Si3CGe2 (11-20) surface (No. 156), 5.4 Å thick film by PBEsol (remark: doubtful: the reference from which the result counts may be unsound) → E_surf 0.8 J/m2
SrAl2Si2, (11-20)-cut slab, thickness ≈ 8 Å, indices referred to the ordered cell, Ca substituted for the outermost Sr by PBEsol → mean nearest-neighbour (NN) spacing 2.591 Å, thickness between the outermost atoms 6.520 Å, minimum distance d_min from a substitution site to any atom in the rest of the slab 2.957 Å
MgCd2C3N6 (No. 12) by PET-MAD-S 1.6 (machine-learned potential) → S-wave velocity of the polycrystalline material 2.783 km/s, elastic Debye temperature θD 402.5 K
HfNbSnS6 (No. 156), neutral hafnium vacancy defect, 36-atom host supercell by PBE+D3(BJ) → average displacement of first-nearest-neighbor atoms away from the defect site 0.003 Å, maximum host-atom displacement Δr_max 0.085 Å
spinel Sn3N4 (No. 227), neutral tin vacancy defect (4-fold site), tin-rich, 28 atoms/cell by PBE → formation energy E_f 7.4 eV
LuScSbBi (No. 160) by PET-OMAD-S (machine-learned potential) → mean atomic volume 27 Å³ per atom
AlB2N2P (1 0 0) surface (No. 44), 7.7 Å thick film by r²SCAN → electron work function 4.5 eV
InBiPCl (No. 160), two-dimensional crystal, thickness of 3 layers by PBE+D3 (remark: doubtful) → electron work function 5.6 eV
HfTi3Si8 (No. 38), neutral titanium vacancy defect (site 2 of 2), 36-atom host supercell by PBEsol → density of states within about 0.4 eV of the Fermi energy 0.267 states/eV per atom
InAlN2 (11-20) surface (No. 156), 8.3 Å thick film by PBEsol → E_surf 1.5 J/m2
Sb4S3Se3 (No. 6), arsenic-for-selenium substitution (site 3 of 6), dopant: As, 16.7% by LDA → calculated largest energy gap near the Fermi level 0.492 eV, calculated electronic gap between occupied and empty levels 0.000 eV [lab value: Sb4S3Se3 (alloy, Pnma): band gap = 1.33 eV (nanostructure, optical absorption)]
brucite (MgH2O2), two-dimensional crystal, 1-layer slab by optB86b-vdW → calculated E_gap 3.0 eV
TiVGeSi3 (1 0 0) surface (No. 5), 8.3 Å thick film by PBE → density of states within about 0.2 eV of the Fermi energy 0.651 states/eV per atom
LaY3Ge2I4 (No. 6) by PBE+D3(BJ) → avg. distance from La to its 6 NNs 3.116 Å, avg. distance from Y to its 6 NNs 3.024 Å
chalcostibite CuSbS2 (1 0 0) surface (No. 62), 12.0 Å thick film by PBEsol → E_surf 0.5 J/m2
Fe2CuNi (No. 123) by PET-OMat-S (machine-learned potential) → mean atomic volume 12 Å³ per atom
HfZrSi2 (No. 26) by PBE → mean atomic volume 17 Å³ per atom
Ta5WC6 (0 1 0) surface (No. 65), 6.7 Å thick film by PBE → E_surf 1.5 J/m2
TiIrO4 (0 1 0) surface (No. 65), 13.1 Å thick film by PBE → electron work function 5.9 eV
ScP (P63/mmc), (11-20) surface, 3.7 Å film by PBEsol → E_surf 1.3 J/m2
SnSi2 (No. 2) by PBEsol → a-axis lattice constant 4.091 Å, unit-cell parameter b 5.818 Å, length of lattice vector c 7.050 Å, D_calc 3.994 g cm⁻³, mean nearest-neighbour (NN) spacing 2.422 Å, avg. distance from Sn to its 4 NNs 2.636 Å
Al3PAs2 (Cc), neutral P vacancy, 36-atom cell by HSEsol (remark: doubtful) → total magnetization of the cell 0.500 μB, maximum local spin moment 0.030 μB
IrNiGe2 (0 1 0) surface (No. 11), 5.4 Å thick film by r²SCAN (remark: doubtful: it includes the strain energy of another functional's geometry) → E_surf 1.7 J/m2
alpha-quartz GeO2 (No. 152), hydrogen-for-oxygen substitution, 1/18 substitution by r²SCAN+D3(BJ) → substitution energy E_sub 4.4 eV